Computed values

Crystal, Symmetry, Case, Theory, Remark, Result, measured
platinum (Pt), -, -, r2SCAN+rVV10, -, DOS within ~0.2 eV of E_F 1.746 states/eV per atom; mean carrier speed at the Fermi energy 4.329 10⁵ m/s; ħω_p (directional average) 8.925 eV; directionally averaged resistivity–mean free path product 3.565 10⁻¹⁶ Ω m², plasma energy = 5.15 eV (Drude fit by eye to infrared optical constants)
Ta2FeCoPt4, Cmmm, on the lattice of Ta2FeCoNi4, HSE06, doubtful: it relaxed to a cell whose proportions differ from the given one's by over 8%, DOS within ~0.2 eV of E_F 0.209 states/eV per atom; spin polarisation near the Fermi level -10.38 %; maximum spin magnetic moment on a single atom 2.595 μB, -
Sc4ZrO4, I4/m, -, LAK, -, DOS within ~0.2 eV of E_F 0.419 states/eV per atom, -
Ni3In2Ge, P6/mmm, on the lattice of Ni3In2Sn, SCAN+rVV10, -, DOS within ~0.2 eV of E_F 0.444 states/eV per atom; spin polarisation near the Fermi level 1.72 %; maximum spin magnetic moment on a single atom 0.216 μB, -